DFT results

Formula	Space group	Case	Functional	Remark	Result	measured
Cr8Al3B	P422, #89	-	DFT (PBEsol)	-	bulk modulus 195 GPa	-
Ca3SiO5	P-43m, #215	on the lattice of Ca3GeO5	DFT (r2SCAN)	-	static dielectric constant 13.3	-
La6LuScO2	Fm-3m, #225	+0.5% biaxial strain in the (001) plane	DFT (r2SCAN)	-	density 6.575 g/cm³; mean distance to the nearest neighbour 2.787 Å; shortest distance from Lu to its first shell of neighbours 3.640 Å; longest distance from Lu to its first shell of neighbours 3.657 Å; strain normal to the (001) plane -0.435 %	-
NbRu2Al	Fm-3m	+1.6% uniaxial strain along [001]	optB86b-vdW	-	volume 14.7 Å³ per atom	unstrained NbRu2Al (Fm-3m): volume = 14.43 Å³/atom (diffraction)
Ta3Tl	P4/mmm, #123	-	DFT (PBEsol)	without LO-TO splitting	highest zone-center phonon frequency 183 cm⁻¹	-
MnP-type PdSi	-	-3.6% biaxial strain in the (100) plane, other dimensions held	DFT (r2SCAN)	-	density of states within about 0.2 eV of the Fermi level 0.255 states/eV per atom; energy relative to the unstrained cell 49.50 meV/atom; mean in-plane stress, positive in tension -16.22 GPa	-
Li2AuCl	Fm-3m, #225	-	DFT (PBEsol)	without LO-TO splitting	highest zone-center phonon frequency 240 cm⁻¹	-
In3AlPAs3	Cm, #8	-	optPBE-vdW	-	formation energy -0.30 eV per atom	-
ordered SnS1.5Se0.5	P-1, #2	+0.8% biaxial strain in the (100) plane	HSE06+D3(BJ)	-	calculated smallest direct gap 1.499 eV; energy relative to the unstrained cell 1.443 meV/atom; mean in-plane stress, positive in tension 1.244 GPa	-
AlN	Fm-3m	-0.5% biaxial strain in the (111) plane	r2SCANh	-	calculated smallest direct gap 7.498 eV	AlN (F-43m): smallest direct gap = 5.93 eV (film, spectroscopic ellipsometry)
NaFeS3	R-3, #148	+2% biaxial strain in the (0001) plane	PET-MAD-S 1.6 (machine-learned potential)	doubtful: it relaxed to a cell whose proportions differ from the given one's by over 8%	volume 18.8 Å³ per atom	-
ZrTiSi	I4/mmm, #139	-	DFT (PBEsol)	-	volume 17.1 Å³ per atom	-